## Co2B in I4/mmm
r²SCAN results
DOS near EF (about ±0.4 eV): 1.035 states/eV per atom
spin polarization near EF: -72.23 %
maximum local spin moment: 1.127 μB
Hill-averaged Poisson ratio: 0.394
longitudinal wave speed cL in a polycrystal: 6.457 km s⁻¹
transverse wave speed cT in a polycrystalline solid: 2.704 km s⁻¹
expt.: Co2B (tetragonal I4/mcm): ordered moment = 0.76 μB (for Co, magnetization)

## Ge5Si2C9 in P1, Sb(Ge) defect (site 2 of 5), site fraction 1/15
GGA-PBEsol results
DOS near EF (about ±0.4 eV): 0.161 states/eV per atom

## KBa3Nb4O12 in P4/mmm
HSE03 results
DOS near EF (about ±0.4 eV): 0.205 states/eV per atom

## MgLaRu in P31m, neutral H interstitial, 27-atom cell
BEEF-vdW results
DOS near EF (about ±0.4 eV): 0.545 states/eV per atom

## MgRh2In in Fm-3m
DFT-LDA results
DOS near EF (about ±0.4 eV): 0.378 states/eV per atom

## AgCuBiO4 in Imma, neutral Bi(Cu) defect, supercell of 28 atoms
DFT-LDA results
DOS near EF (about ±0.4 eV): 0.365 states/eV per atom
spin polarization near EF: -0.76 %
total spin magnetic moment of the cell: 0.740 μB
maximum local spin moment: 0.437 μB

## 1T-PtSe2 in P-3m1, Li(Pt) defect, site fraction 1/9
DFT-LDA results
DOS near EF (about ±0.4 eV): 0.313 states/eV per atom

## Ti8C5 in R-3m, Ge(C) defect (site 3 of 3), site fraction 1/10
r2SCAN+D3(BJ) results
remark: doubtful: the average over energy may be far from the value at the Fermi level itself, and can even change the other way
DOS near EF (about ±0.4 eV): 0.504 states/eV per atom

## Sn3Si4C3 in Cm, neutral V(Si) defect (next to 3 Si), supercell of 30 atoms
N12 results
DOS near EF (about ±0.4 eV): 0.246 states/eV per atom

## CaCo2Si2N in I4/mmm, O substituting for N, 1 in 5
HSE12 results
DOS near EF (about ±0.4 eV): 0.319 states/eV per atom

## Mo2C in P-31m, P(C) defect (site 2 of 2), site fraction 1/9
r²SCAN results
DOS near EF (about ±0.4 eV): 0.645 states/eV per atom

## Ba7SrIr2S12 in R32
GGA-PBEsol results
remark: doubtful: the average over energy may be far from the value at the Fermi level itself, and can even change the other way
DOS near EF (about ±0.4 eV): 0.559 states/eV per atom

## Ti2PdCu2 in P4/nmm, neutral Ti(Pd) defect, supercell of 40 atoms
GGA-PBEsol results
DOS near EF (about ±0.4 eV): 0.718 states/eV per atom

## BaIrIn2 in R3m, Zn(In) defect (site 2 of 2), site fraction 1/16
r²SCAN results
DOS near EF (about ±0.4 eV): 0.536 states/eV per atom

## La6GeTe3S2 in C2/m, Se(Te) defect (site 2 of 2), site fraction 1/9
GGA-PBEsol results
DOS near EF (about ±0.4 eV): 0.476 states/eV per atom

## Ca2PdIn in P4/mmm
mBEEF results
DOS near EF (about ±0.4 eV): 0.508 states/eV per atom